DFT results

rigid-ion Morse (force field) run on TiAl₂SrO₆ (C2/c) finished: volume per atom = 13.4 Å³/atom
r²SCAN run on Pt₃Mo (P6₃/mmc) finished: volume per atom = 15.2 Å³/atom
SevenNet-l3i5 (machine-learned potential) run on InMo₃Cr₂V₆ (Immm) finished: volume per atom = 14.4 Å³/atom
PBEsol run on La2Ru2Al (Immm) finished: volume per atom = 21.1 Å³/atom
HSE06 run on orthorhombic-I ZrO₂ finished: volume per atom = 11.2 Å³/atom; vs observed: ZrO2 (P21/c): volume 11.88 Å³/atom (diffraction)
r²SCAN run on AlZr₄ (I4/m) finished: volume per atom = 21.7 Å³/atom
HSE06 run on ordered Ba₀.₅Sr₁.₅PdAg₃Ga₄ (Fmm2) finished: volume per atom = 22.3 Å³/atom
LDA run on PtNa₂S₂ (Immm) finished: volume per atom = 19.0 Å³/atom
r2SCAN+D3(BJ) run on ZrOTe (Cmc2₁) finished: volume per atom = 19.6 Å³/atom
r²SCAN run on CaHSBr (P6₃mc) finished: volume per atom = 25.5 Å³/atom
PBEsol run on SnBa₃Te₄ (Pmm2) finished: volume per atom = 39.9 Å³/atom
MACE-MPA-0 (machine-learned potential) run on K₂O (P4₂/mnm) finished: volume per atom = 27.0 Å³/atom; vs observed: K2O (Fm-3m): volume 22.22 Å³/atom (diffraction)
PBEsol run on ordered Hf₂Mo₀.₅W₀.₅Si₂ (P4/m) finished: volume per atom = 16.3 Å³/atom
r²SCAN run on IrGe₄ (Ccce) finished: volume per atom = 17.3 Å³/atom
PET-OMAD-S (machine-learned potential) run on AlWGe (I4mm) finished: volume per atom = 14.8 Å³/atom
SevenNet-l3i5 (machine-learned potential) run on CuSr₂O₂F₂ (Fmmm) finished: volume per atom = 14.8 Å³/atom
r²SCAN run on Bi₃Sr₂ (Pnna) finished: volume per atom = 35.7 Å³/atom; vs observed: volume 35.03 Å³/atom (diffraction)
WC run on RuCaBa₂O₆ (Fm3̄m) (remark: not the ground state) finished: volume per atom = 14.3 Å³/atom
HSE06 run on Nb₄Ti (I4/m) finished: volume per atom = 17.7 Å³/atom
HSEsol run on ordered Ta₂.₅Nb₁.₅N₃ (C2/m) finished: volume per atom = 11.5 Å³/atom
r²SCAN run on Al₄Pt₅PdCa₂ (Cmmm) finished: volume per atom = 17.6 Å³/atom
BEEF-vdW run on HfGa3 (Fmmm) finished: volume per atom = 17.4 Å³/atom; vs observed: HfGa3 (I4/mmm): volume 17.01 Å³/atom (diffraction)
PBEsol run on Ru₃ZrHf₂Ge₂Si (Amm2) finished: volume per atom = 15.7 Å³/atom
PET-OMAD-S (machine-learned potential) run on W2RuSe4 (P-1) finished: volume per atom = 21.0 Å³/atom